1. Mn2Ta2O7 (C2/m), P substituting for Ta, 1 in 6: r2SCAN (remark: not the ground state) calculated widest gap near the Fermi level 2.366 eV, calculated gap between filled and empty levels 2.366 eV
2. beta-Ga2Se3 (Cc), Rh substituting for Ga (site 1 of 2), 25% Rh: LDA calculated widest gap near the Fermi level 0.238 eV, calculated gap between filled and empty levels 0.000 eV; vs experimental value: undoped Ga2Se3 (β, Cc): band gap 2.04 eV (77 K, indirect, electroabsorption)
3. Bi2O2Se (I4/mmm, no. 139), substitutional Nb impurity at the Bi site (Nb_Bi), 1 of 10 replaced: PBEsol (remark: doubtful: the moment doesn't fit the electron count, so bands are partly filled on this k-mesh) calculated widest gap near the Fermi level 0.715 eV, calculated gap between filled and empty levels 0.000 eV
4. tetradymite-type Bi2Te2Se (R-3m), Br substituting for Te, 1 in 14: HSE06+D3(BJ) calculated widest gap near the Fermi level 0.429 eV, calculated gap between filled and empty levels 0.000 eV; vs experimental value: undoped Bi2Te2Se (R-3m): band gap 0.3 eV
5. CsAsH (C2/m), Si substituting for As, 1 in 12: HSE06 calculated widest gap near the Fermi level 1.037 eV, calculated gap between filled and empty levels 1.037 eV, net spin moment of the cell 1 μB, largest spin moment on one atom 0.059 μB
6. Bi2ZnF8 (C2/m, no. 12): revM06 calculated widest gap near the Fermi level 8.225 eV, calculated gap between filled and empty levels 8.225 eV
7. CdTe, substitutional Nb impurity at the Cd site (Nb_Cd), 25% Nb substitution: WC (remark: doubtful: the moment doesn't fit the electron count, so bands are partly filled on this k-mesh) calculated widest gap near the Fermi level 0.757 eV, calculated gap between filled and empty levels 0.000 eV; vs experimental value: undoped CdTe (sphalerite, F-43m): band gap 1.5 eV (at Γ)
8. Ca2NCl (P6_3/mmc, no. 194), neutral Cl vacancy (V_Cl), 32 atoms per supercell: HSE06 calculated widest gap near the Fermi level 0.964 eV, calculated gap between filled and empty levels 0.867 eV, net spin moment of the cell 1 μB, largest spin moment on one atom 0.016 μB
9. MoCuO4-III, substitutional Ti impurity at the Cu site (Ti_Cu), 1 of 4 replaced: HSE06 (remark: not the ground state; doubtful) calculated widest gap near the Fermi level 0.950 eV
10. Zn2SrP2 (I4/mmm, no. 139), substitutional Ag impurity at the Zn site (Ag_Zn), 1 of 10 replaced: r2SCAN calculated widest gap near the Fermi level 0.278 eV, calculated gap between filled and empty levels 0.000 eV; vs experimental value: Zn2SrP2 (P-3m1): optical gap 1.7 eV (an indirect gap, at an unstated temperature, from a diffuse-reflectance Tauc plot, on a powder)
11. SnAg2Se3 (Cm, no. 8), neutral Se vacancy (V_Se) (next to 2 Ag and 2 Sn), 36 atoms per supercell: HSE06 calculated widest gap near the Fermi level 0.669 eV, calculated gap between filled and empty levels 0.669 eV; vs experimental value: undoped SnAg2Se3 (phase not stated): band gap 0.81 eV (293 K, photoelectric gap, photoconductivity)
12. Al2GaIn3As6 (Cm, no. 8): HSE06 calculated widest gap near the Fermi level 1.155 eV, calculated gap between filled and empty levels 1.155 eV